Computed values

| compound | space group | method | ΔEf [eV/atom] | observed |
|---|---|---|---|---|
| orthorhombic ZrAl₂ | Cmmm, #65 | r2SCAN | -0.56 | ZrAl2 (P63/mmc): formation enthalpy -162 kJ/mol (Knudsen effusion) |
| tetragonal AlS₂ | P4̄m2, #115 | optB86b-vdW | -0.68 | - |
| tetragonal HfZnGe | I4/mmm, #139 | r2SCAN | -0.46 | - |
| hexagonal Sc₂Os₃Al | P6₃/mmc, #194 | r2SCAN | -0.49 | - |
| orthorhombic Li₂Cu₂SiTe₃Se | Pmn2₁, #31 | r2SCAN | -0.50 | - |
| cubic Cd₃PtS₄ | P4̄3m, #215 | r²SCAN+rVV10 | -0.41 | - |
| Ca2Sc8N9 | R-3m | r2SCAN | -1.94 | - |
| CoSc2HfO6 | Ibca | r²SCAN+U | -3.37 | - |
| BeSe | P63mc | HSE06+D3 | -0.92 | - |
| rhombohedral SbSCl | R3m, #160 | r²SCAN+rVV10 | -0.58 | - |
| monoclinic CaY₂HfTe₆ | C2/m, #12 | r²SCAN+rVV10 | -1.47 | - |
| rhombohedral NiTiO₃ | R3c, #161 | HSE06 | -2.52 | NiTiO3 (R-3): formation enthalpy -1201 kJ/mol (298 K) |
| Sr2La3Ge3 | P63/mcm | r2SCAN | -0.77 | - |
| LiBeSnPN4 | Pc | r2SCAN | -0.72 | - |
| Zr2VAl3 | P63/mmc | r2SCAN | -0.51 | - |
| monoclinic Mn₅Ge₄O₁₈ | C2/m, #12 | r2SCAN | -1.92 | - |